DFT results

## B2 CoFe (Pm-3m)
r²SCAN results
average volume per atom: 11 A^3/atom
experimental value: volume = 11.66 Å³/atom (diffraction)

## PdSn3P4 (palladium tin phosphide) (I-42m)
SevenNet-l3i5 (machine-learned potential) results
average volume per atom: 25 A^3/atom

## MnFe2Ni intermetallic (P4/mmm), biaxial ε_∥ = -1.6%, (001) plane
PBEsol results
remark: doubtful
average volume per atom: 10 A^3/atom

## CaAg6Ga2 intermetallic (P4/mmm)
HSE06 results
average volume per atom: 19 A^3/atom

## bcc Sb, under an applied pressure of 4 GPa
HSE06 results
average volume per atom: 25 A^3/atom
experimental value: Sb (R-3m) at ambient pressure: volume = 29.96 Å³/atom (4 K, diffraction)

## Cu2CoI4 (copper cobalt iodide) (Fmm2), biaxial ε_∥ = +2.25%, (001) plane
MACE-MPA-0 (machine-learned potential) results
average volume per atom: 32 A^3/atom

## YHg2Ga2 intermetallic (I4/mmm)
PET-OMat-S (machine-learned potential) results
average volume per atom: 23 A^3/atom

## AgGaO2 (Pna21), -1% biaxial strain in the (100) plane
r²SCAN results
average volume per atom: 14 A^3/atom
experimental value: unstrained AgGaO2 (Pna21): volume = 13.59 Å³/atom (293 K, diffraction)